AlB2-type MgB2 (P6/mmm): theory against experiment

### Density
| source | value | notes |
|---|---|---|
| experiment | 2.57 g/cm³ | hexagonal, 298 K |
| experiment | 2.62 g/cm³ | theoretical (X-ray) density |
| experiment | 2.55 g/cm³ | AlB2 type, theoretical density |
| r²SCAN+rVV10 | 2.67 g/cm³ | calculated |
| LDA | 2.753 g/cm³ | calculated |
| PBEsol | 2.681 g/cm³ | calculated |
| r²SCAN | 2.662 g/cm³ | calculated |
| PBE | 2.646 g/cm³ | calculated |
| revTPSS | 2.67 g/cm³ | calculated |

### Plasma energy
| source | value | notes |
|---|---|---|
| experiment | 6.3 eV | roughly, along c, from the spectral weight below 1.7 eV, at room temperature, by ellipsometry and reflectivity, on a single crystal |
| r²SCAN+SOC | 7.095 eV | calculated |
| AM05 | 7.158 eV | calculated |
| r²SCAN+D3(BJ) | 7.195 eV | calculated |
| r²SCAN, from the optical spectrum | 7.1 eV | calculated |
| r²SCAN, from the Fermi surface | 7.11 eV | calculated |
| r²SCAN | 7.1 eV | calculated |
| PBEsol | 7.125 eV | calculated |
| PW91 | 7.014 eV | calculated |
| r²SCAN+rVV10, from the Fermi surface | 7.15 eV | calculated |
| PBE | 7.027 eV | calculated |
| LDA | 7.189 eV | calculated |

### Superconducting temperature
| source | value | notes |
|---|---|---|
| experiment | 39 K | by resistivity and magnetic susceptibility, on a polycrystal |
| experiment | 38.5 K | polycrystal, shock-wave consolidated at 940 C, oxide-free |
| isotropic Eliashberg theory in PBEsol | 9.5 K | calculated |
| isotropic Eliashberg theory in r²SCAN | 15.3 K | calculated |
| anisotropic Eliashberg theory in r²SCAN | 38.6 K | calculated |
| r²SCAN, by McMillan's formula | 16 K | calculated |
| r²SCAN | 15 K | calculated |
| anisotropic Eliashberg theory in PBEsol | 26.4 K | calculated |
| r²SCAN, by Allen and Dynes formula | 17 K | calculated |

### Lattice constant c
| source | value | notes |
|---|---|---|
| experiment | 3.52 Å | - |
| experiment | 3.521 Å | hexagonal |
| experiment | 3.524 Å | hexagonal |
| PBE0 | 3.49 Å | calculated |
| optB88-vdW | 3.512 Å | calculated |
| PBEsol | 3.5 Å | calculated |
| vdW-DF3-opt2 | 3.499 Å | calculated |
| MS2 | 3.486 Å | calculated |
| AM05 | 3.493 Å | calculated |
| vdW-DF-cx | 3.51 Å | calculated |
| vdW-DF2 | 3.547 Å | calculated |
| PBE | 3.516 Å | calculated |
| HSE06 | 3.479 Å | calculated |
| r²SCAN | 3.506 Å | calculated |
| revPBE+D3 | 3.443 Å | calculated |
| r²SCAN-L | 3.485 Å | calculated |
| LDA | 3.455 Å | calculated |

### Band gap
| source | value | notes |
|---|---|---|
| experiment | 0 eV | a metal, no gap |
| LDA | 0.00 eV | calculated |
| MGGAC | 0.00 eV | calculated |
| optB88-vdW | 0.00 eV | calculated |
| PBE | 0.00 eV | calculated |
| r²SCAN-L | 0.00 eV | calculated |
| r²SCAN+SOC | 0.00 eV | calculated |
| HSE06 | 0.00 eV | calculated |
| r²SCAN | 0.00 eV | calculated |
| revPBE | 0.00 eV | calculated |
| AM05 | 0.00 eV | calculated |
| GW (G0W0@PBE) | 0.00 eV | calculated |
| revTPSS | 0.00 eV | calculated |
| PBE+D3(BJ) | 0.00 eV | calculated |
| PBEsol | 0.00 eV | calculated |

### Bulk modulus
| source | value | notes |
|---|---|---|
| experiment | 147.2 GPa | - |
| experiment | 142.5 GPa | ceramic, resonant ultrasound spectroscopy |
| PBE0 | 153 GPa | calculated |
| PBE | 147.9 GPa | calculated |
| PBEsol, Reuss's bound, as under hydrostatic pressure | 147 GPa | calculated |
| LDA | 160.8 GPa | calculated |
| revPBE | 143 GPa | calculated |
| HSE06 | 154 GPa | calculated |
| HSE06+D3 | 163 GPa | calculated |
| PBE, Reuss's bound, as under hydrostatic pressure | 144 GPa | calculated |
| LDA, Reuss's bound, as under hydrostatic pressure | 155 GPa | calculated |
| PBE+D3 | 156 GPa | calculated |
| r²SCAN+D4 | 156 GPa | calculated |
| PBEsol | 152.5 GPa | calculated |
| optB88-vdW | 148 GPa | calculated |
| r²SCAN | 153 GPa | calculated |